trigonal PbOs2O6 (#162) by r2SCAN, for its lowest face → surface energy 0.40 J/m², ionisation energy (IE) for this crystal face 4.56 eV
PdGe64 (R-3m) by revTPSS → calculated density 5.31 g/cm3, total DOS at the Fermi energy 0.02 per eV per atom
orthorhombic ZrNi2Rh(1 1 0) surface (#63) by r²SCAN → work function 3.86 eV
stannite CuZn2GaS4, neutral Cu vacancy defect, copper-rich environment by r²SCAN → ΔEf 0.94 eV
Hf10In3Sb3 (P-62m) by r2SCAN+rVV10 → calculated density 12.04 g/cm3, E_compound − E_competing phases 20 meV/atom, cohesive energy 5.63 eV/atom, total DOS at the Fermi energy 0.44 per eV per atom
Li3Ba2TaN4 (C2/c), neutral N vacancy, N-rich by r2SCANh → ΔEf 4.08 eV
trigonal Nb3W2Mo4 (#164) by r²SCAN → calculated density 11.63 g/cm3, E_compound − E_competing phases 9 meV/atom, cohesive energy 6.52 eV/atom, total DOS at the Fermi energy 0.45 per eV per atom
orthorhombic NaLuTi2O6(2 1 0) surface (#31) by r²SCAN → surface energy γ 1.16 J/m²
orthorhombic Sr2La2O5(0 1 0) surface (#64), on: cation by r²SCAN (remark: with the H2O and NH3 split) → cation-site adsorption energy of H2O relative to that of NH3 -0.82 eV
rhombohedral Lu3AlO6 (#148) by DD-RSH-CAM with spin-orbit coupling → theoretical bandgap difference (lowest direct − fundamental, DD-RSH-CAM) 0.17 eV
tetragonal Nb21S8(1 3 0) surface (#87) by r²SCAN → surface energy γ 1.70 J/m²
Ca2TmCu6Ge6 (Fmmm), (133) surface by r²SCAN → surface energy γ 0.98 J/m²
monoclinic AgIn3As2Te2 (#5) by r2SCAN+rVV10 → ΔEf -0.30 eV/atom
Cu2BeSnS4 (I-42m) by HSE06 → theoretical smallest direct gap 1.17 eV
tetragonal Mn6CuGeN2 (#123) by r²SCAN → calculated density 6.56 g/cm3, E_compound − E_competing phases 27 meV/atom, cohesive energy 4.02 eV/atom, total DOS at the Fermi energy 0.51 per eV per atom
hexagonal CaRh3Ge2 (#191) by r²SCAN → elastic shear modulus 81 GPa, modulus of elasticity 206 GPa
orthorhombic Nb2Ga3 (#43) by r²SCAN → volume 15.9 Å^3/atom
rhombohedral Li2ZrI6(0001) surface (#148) by HSE06, as a correction to r2SCAN+rVV10 → HSE06 ionization potential 6.59 eV, EA (HSE06, most stable surface) 4.14 eV
Mn2In2Ge (P-3m1) by r²SCAN → lowest antisite pair formation energy 0.40 eV
rhombohedral La4SeS2 (#166) by r²SCAN → B0 57 GPa
Hf2ZrN4 (Cmcm) by r²SCAN → calculated density 9.99 g/cm3, E_compound − E_competing phases -5 meV/atom, cohesive energy 7.22 eV/atom
monoclinic Ca2GaGeN (#11) by HSE06 → theoretical bandgap 0.40 eV
cubic Ti6HgTl (#200) by r²SCAN → ΔEf -0.11 eV/atom
rhombohedral Ti5C4N (#166) by r²SCAN → ΔEf -1.19 eV/atom
orpiment (As2S3) (#14) by r2SCAN+rVV10 → volume 23.6 Å^3/atom [observed: volume = 23.14 Å³/atom (diffraction)]
tetragonal Zr4CoAg(1 0 2) surface (#123) by r²SCAN → surface energy γ 1.89 J/m²
Mg2HgZn2Se5 (I-4m2) by DD-r2SCANH with spin-orbit coupling → excess of the smallest direct bandgap over the fundamental bandgap at the DD-r2SCANH level 0.00 eV
Gd6FeBi2 (P-62m) by r²SCAN → elastic shear modulus 30 GPa, modulus of elasticity 76 GPa
orthorhombic Ca5Al6O14 (#36) by HSE06 → theoretical smallest direct gap 6.00 eV
Ag3TaTe4 (P-43m) by an optimally tuned hybrid with spin-orbit coupling → theoretical bandgap 2.13 eV
tetragonal Ge2BAs (#122) by r²SCAN → calculated density 5.35 g/cm3, E_compound − E_competing phases 123 meV/atom, cohesive energy 4.15 eV/atom
silicocarnotite-type Ca3Y2Si3O12 by r²SCAN → calculated density 3.76 g/cm3, E_compound − E_competing phases -2 meV/atom, cohesive energy 6.59 eV/atom